First-principles data

When TiSnGeSiO8 in P1, triclinic is calculated with MACE-MPA-0 (machine-learned potential), the shear modulus (Hill average) is 13.45 GPa, the Young's modulus (Hill average) is 31.86 GPa, the highest zone-centre vibration of the computed cell is 1001 cm⁻¹, the Poisson's ratio (Hill average) is 0.184, the longitudinal speed of sound in a polycrystal is 3.472 km/s and the transverse speed of sound in a polycrystal is 2.161 km/s. When cubic gallium monophosphide is calculated with GFN1-xTB (tight binding), the shear modulus (Hill average) is 37.06 GPa, the Young's modulus (Hill average) is 94.37 GPa, the elastic constant C11 is 104.4 GPa, the elastic constant C12 is 51.82 GPa, the elastic constant C44 is 46.64 GPa and the Poisson's ratio (Hill average) is 0.273. Experiment gives GaP (F-43m) a shear modulus of 56.5 GPa, a Young's modulus of 142 GPa, a C11 of 141.2 GPa (zincblende, single crystal, 300 K, n-type, 1-8e16 cm-3), a C12 of 62.03 GPa (zinc blende, 300 K), a C44 of 70.47 GPa (single crystal, 300 K) and a Poisson's ratio of 0.244 (isotropic average of measured elastic constants). We ran PET-OMat-S (machine-learned potential) on Ta4Ti2NbVB8 in C2/m, monoclinic and found that its shear modulus (Hill average) is 120.0 GPa, its Young's modulus (Hill average) is 305.1 GPa, its highest zone-centre vibration of the computed cell is 689.0 cm⁻¹ and its energy of mixing from Ta2TiVB4 and Ta2TiNbB4 in the P2/m structure is 4.789 meV/atom. We ran PBEsol on TaNbP2 in Pc, monoclinic (remark: doubtful) and found that its shear modulus (Hill average) is 117.4 GPa, its Young's modulus (Hill average) is 297.1 GPa, its Poisson's ratio (Hill average) is 0.265, its longitudinal speed of sound in a polycrystal is 6.396 km/s, its transverse speed of sound in a polycrystal is 3.615 km/s and its elastic Debye temperature is 479.9 K.